First-principles data

At the hybrid DFT (HSE06) level, Ge$_5$SnS$_5$Te in P3m1 (remark: doubtful: it relaxed to a cell whose proportions differ from the given one's by over 8%) shows a lowest optical phonon at the zone centre (negative if imaginary) of -51.35 cm⁻¹. According to DFT (PBEsol), ordered InP$_{0.6}$Sb$_{0.4}$ in I$\bar{4}$m2 has a lowest optical phonon at the zone centre (negative if imaginary) of 30.38 cm⁻¹, a mean lattice thermal conductivity at 300 K of 7.909 W/(m K), a lattice thermal conductivity across the c axis at 300 K of 9.546 W/(m K) and a mean lattice thermal conductivity at 300 K with a single isotope of each element of 7.934 W/(m K). At the DFT (r2SCAN) level, SnPbS$_2$ in R$\bar{3}$m (remark: without LO-TO splitting) shows a highest zone-center phonon of 236 cm⁻¹. At the DFT-LDA level, ordered Sn$_{0.125}$Ge$_{0.25}$Si$_{0.625}$ in Pmm2 shows a volume of 22 Å³ per atom. At the rVV10 level, AlTe in R$\bar{3}$m shows a lowest optical phonon at the zone centre (negative if imaginary) of 49.36 cm⁻¹, a mean lattice thermal conductivity at 300 K of 10.01 W/(m K), a lattice thermal conductivity across the c axis at 300 K of 14.17 W/(m K), a lattice thermal conductivity along the c axis at 300 K of 1.701 W/(m K) and a mean lattice thermal conductivity at 300 K with a single isotope of each element of 10.81 W/(m K). At the DFT (r2SCAN) level, TaWAs2 in Imm2 shows a transverse speed of sound in a polycrystal of 2.924 km/s and an elastic Debye temperature of 378.6 K. At the DFT (PBEsol) level, Mo$_3$TiC$_2$Sn$_2$ in P3m1 shows a lowest optical phonon at the zone centre (negative if imaginary) of 64.75 cm⁻¹, a resistivity from phonons at 300 K (in the basal plane) of 25.25 μΩ cm, a resistivity from phonons at 300 K (along c) of 55.63 μΩ cm, an electron-phonon coupling constant λ of 0.489 and an electrons' mean free path at 300 K of 4.871 nm. At the MACE-MPA-0 (machine-learned potential) level, Cs$_2$TeO$_4$ in I4/mmm shows an elastic constant C44 of 7.32 GPa, a Poisson's ratio (Hill average) of 0.230, a longitudinal speed of sound in a polycrystal of 3.324 km/s, a transverse speed of sound in a polycrystal of 1.969 km/s and an elastic Debye temperature of 238.2 K. According to GFN1-xTB (tight binding), Si$_5$C$_3$Ge$_2$ in I$\bar{4}$m2 has a volume of 15 Å³ per atom. At the GFN1-xTB (tight binding) level, Ga3AlAs3Sb in R3m (+1.2% shear strain between [0001] and [1-100]) shows an energy relative to the unstrained cell of -0.530 meV/atom and a shear stress of -0.017 GPa. At the PBEsol+SOC level, Pd$_3$Co in P4/mmm ((001)-plane biaxial strain: +2%, cell clamped out of plane) shows a magnetic moment of 0.7 μB per atom. As measured, unstrained Pd3Co (alloy, Fm-3m) has a saturation moment per atom of 0.85 μB (magnetic induction). According to PET-OMAD-S (machine-learned potential), NbAu2Ag in P4/mmm has an elastic constant C44 of 65.09 GPa, a Poisson's ratio (Hill average) of 0.381, a longitudinal speed of sound in a polycrystal of 3.696 km/s, a transverse speed of sound in a polycrystal of 1.623 km/s and an elastic Debye temperature of 212.8 K. At the vdW-DF2 level, GaTaO4 in Cmmm shows a formation energy of -2.7 eV per atom. According to DFT (PBEsol), VW in Fd-3m has a density of states within about 0.2 eV of the Fermi level of 0.878 states/eV per atom and a mean Fermi velocity of 5.230 10⁵ m/s. According to hybrid DFT (HSE06), RhPt$_2$Mo$_4$Nb in P$\bar{4}$m2 has a calculated band gap of 0.0 eV. At the PBEsol on HSE06 bands + spin-orbit coupling level, tetragonal SiS$_2$ (uniaxially strained by +1.5% along [110]) shows an electron mobility at 300 K (mean over directions) of 123.2 cm²/(V s), an electron mobility at 300 K (along the stress) of 109.8 cm²/(V s), an electron mobility at 300 K (across the stress, on average) of 129.8 cm²/(V s), a hole mobility at 300 K (mean over directions) of 22.54 cm²/(V s), a hole mobility at 300 K (along the stress) of 22.16 cm²/(V s) and a hole mobility at 300 K (across the stress, on average) of 22.73 cm²/(V s). At the PET-OMAD-S (machine-learned potential) level, AlNi in C2/m shows a bulk modulus of 153 GPa. When AlNi (Pm-3m) is measured, the bulk modulus is 166 GPa. At the rVV10 level, GeSe in P2$_1$/m (in the SnSe lattice) shows a mean distance to the nearest neighbour of 2.604 Å and a mean distance from the Ge site to its 3 nearest neighbours of 2.714 Å. At the DD-RSH-CAM level, NbTaMg$_4$N$_6$ in Cm (at a pressure of 2.5 GPa) shows a calculated smallest direct gap of 3.403 eV. At the HSE06+BSE level, Nb$_2$SrO$_6$ in C2/m shows a binding energy of the lowest direct exciton of 1.244 eV, an energy of the lowest bright exciton of 4.523 eV and a refractive index at 589 nm with excitons of 2.044. At the DFT (r2SCAN) level, SrPdAgGe2 in F222 shows a calculated band gap of 0.0 eV. According to hybrid DFT (HSE06), InZn$_2$Ca in Fm$\bar{3}$m has a calculated band gap of 0.0 eV. According to SevenNet-0 (machine-learned potential), Al$_5$Ni$_4$Ta$_2$Ge in I4/mmm has a volume of 14 Å³ per atom. At the PBEsol on HSE06 bands + spin-orbit coupling level, MgCaSe$_2$ in P4/mmm (-1% (100) biaxial strain) shows an electron mobility at 300 K (mean over directions) of 91.16 cm²/(V s), an electron mobility at 300 K (in the strained plane, on average) of 94.80 cm²/(V s) and an electron mobility at 300 K (normal to the strained plane) of 83.88 cm²/(V s). According to DFT (r2SCAN), FeLaF$_6$ in Fm$\bar{3}$m (+1.6% (110) biaxial strain) has a magnetic moment of 0.6 μB per atom. According to DFT (r2SCAN), Ba6ZrSe5S3 in Fmm2 has a static dielectric constant of 14. According to SCAN+rVV10, MnO in Cmc2$_1$ has a calculated band gap of 0.6 eV. Experimentally, MnO (Fm-3m) has a band gap of 3.6 eV. According to BEEF-vdW, GaCuNi$_2$ in I$\bar{4}$m2 has a volume of 12 Å³ per atom. At the DFT (PBEsol) level, RhRuZrMg in P4mm shows a volume of 16 Å³ per atom. According to hybrid DFT (HSE06), CuRhTa$_4$ in Cmmm has a calculated band gap of 0.0 eV. According to MACE-MPA-0 (machine-learned potential), Cs2Na2OIBr in I4mm, tetragonal has a formation energy of -1.5 eV per atom. At the DFT (r2SCAN) level, AlSc$_3$C in Cmmm shows a volume of 18 Å³ per atom.